Computed values

compound  symmetry  case  method  remark  result  experimental value
lead(II) telluride  P6₃/mmc  -2% uniaxial strain parallel to [0001]  DFT (PBEsol)  -  calculated band gap E_g 0.00 eV  unstrained PbTe (NaCl type, Fm-3m): band gap = 0.29 eV (at L)
CoLuF₅  C2/c  -  HSE06 hybrid DFT  -  density 5.405 g/cm^3; average nearest-neighbor distance 2.046 Å; a 8.914 Å; unit cell dimension b 6.667 Å; lattice parameter c 7.445 Å; angle β between the conventional lattice vectors a and c 114.0 deg  -
Bi₂TaYO₈  Immm  -  r2SCAN meta-GGA  doubtful: the cells may differ in a second way, such as a distortion that only some of them made, so their differences needn't come from the stated change  configurational energy (Cmmm ordering taken as zero) -8.710 meV per atom  -
Ta3Cr4  I4/mmm  -  r2SCAN meta-GGA  -  cell volume per atom 14.2 Å3/atom  -
Na₂BaGeSSe₃  P1  -  DFT (PBEsol)  -  cell volume per atom 25.2 Å3/atom  -
Ru₂Ba₂O₇  Fd3̄m  -  r2SCAN-L  -  calculated band gap E_g 0.00 eV  -
Cs2CdS2  Ibam  -  r2SCAN meta-GGA  -  E_form -1.20 eV/atom  -
SnInCu  F4̄3m  -1% uniaxial strain parallel to [100]  MVS  -  N(E) within ~0.2 eV of E_F 0.323 states/eV per atom; Fermi-surface average of v_F 11.54 10⁵ m/s  -
HfTiIr2Co2Ga2  P-4m2  -  HISS  -  calculated band gap E_g 0.00 eV  -
Ni₃Pt₄Cr  I4/mmm  -  PET-OMat-S (machine-learned potential)  -  elastic stiffness constant C44 113.6 GPa; Poisson's ratio (Hill) 0.314; polycrystalline P-wave velocity 4.617 km s⁻¹; v_t (polycrystal) 2.404 km s⁻¹; Debye temperature derived from elastic moduli 336.3 K  -
Pd₆Zn₂B  Fm3̄m  -  PET-MAD-S 1.6 (machine-learned potential)  -  incompressibility 149 GPa  -
Ga₆InSb₇  R3  -  HSE06 hybrid DFT  -  calculated band gap E_g 0.63 eV  -
GaFe₆Ta  P4/mmm  -  TM  -  calculated band gap E_g 0.00 eV  -
Pd₄Mo₄VTi₃  Amm2  -  HSE06 hybrid DFT  -  N(E) within ~0.4 eV of E_F 0.474 states/eV per atom  -
NiTaB  Cmcm  pressurized to 8 GPa  DFT (PBEsol)  -  N(E) within ~0.2 eV of E_F 0.338 states/eV per atom  -
GaAl₆ScP₈  P3m1  -  PET-MAD-S 1.6 (machine-learned potential)  -  cell volume per atom 21.2 Å3/atom  -
C28H30O2S2  P-1  at 3 GPa  r2SCAN+D3(BJ)  -  cell volume per atom 8.0 Å3/atom  C28H30O2S2 (P-1) at ambient pressure: volume = 9.95 Å³/atom (293 K, diffraction)
Cu₅Ag  P6̄2m  -  BLYP  -  elastic stiffness constant C33 206.1 GPa; elastic stiffness constant C44 32.69 GPa; Poisson's ratio (Hill) 0.378; polycrystalline P-wave velocity 4.372 km s⁻¹; v_t (polycrystal) 1.934 km s⁻¹; Debye temperature derived from elastic moduli 273.0 K  -
PtIrCu2Al6  P3m1  -  r2SCAN meta-GGA  -  density 7.330 g/cm^3; average nearest-neighbor distance 2.483 Å; a 4.188 Å; lattice parameter c 10.09 Å; mean distance between the iridium site and the 11 closest atoms 2.623 Å  -
BiAgSrBa  F4̄3m  -  PET-OMAD-S (machine-learned potential)  -  lowest q = 0 optical phonon frequency ν_opt (minus sign if imaginary) 50.22 1/cm  -
AlRuCrHf  F4̄3m  up-up-down-down magnetic structure  WC  -  magnetic moment 0.00 μB per atom  -
Cu₂SrO₃  Cmmm  -  DFT-LDA  -  N(E) within ~0.2 eV of E_F 0.311 states/eV per atom  -
ordered Sn₂CdS₁.₅Te₁.₅  P2/m  -  SevenNet-l3i5 (machine-learned potential)  -  cell volume per atom 28.0 Å3/atom  -
PdAgCuS4  Imma  -  BEEF-vdW  -  N(E) within ~0.4 eV of E_F 0.529 states/eV per atom  -
ordered SnTe₀.₂₅S₁.₇₅  P3m1  (0001) in-plane biaxial strain of +3%  r2SCAN-L  -  calculated band gap E_g 1.03 eV  -
Mo₃S₄Se₂  Cm  -  PET-MAD-S 1.6+D3(BJ) (machine-learned potential)  -  E_form -0.96 eV/atom  -
Pt₂TiSe₅Te  P3m1  -  r2SCAN-L  -  N(E) within ~0.2 eV of E_F 0.228 states/eV per atom  -
UAs2  P4/nmm  -  HISS  doubtful  cell volume per atom 22.2 Å3/atom  volume = 21.15 Å³/atom (diffraction)
4Hb-TaS2  P63/mmc  -  vdW-DF3-opt1  -  N(E) within ~0.4 eV of E_F 0.521 states/eV per atom  -
Pt₇Ni₂  Fmmm  -  DFT-LDA  -  N(E) within ~0.2 eV of E_F 1.717 states/eV per atom; degree of spin polarisation around E_F -29.51 %; maximum atom-resolved spin moment 0.604 μB  -
Zn₄Cd₃SSe₆  Cm  +0.75% uniaxial strain parallel to [010]  Stillinger-Weber (force field)  -  cell volume per atom 24.4 Å3/atom  -
digallium pentatelluride  I4/m  [001], [100] shear strain component = +1.12%  PET-OMat-S (machine-learned potential)  -  ΔE vs. the undeformed cell 0.215 meV per atom; σ_shear 0.180 GPa  -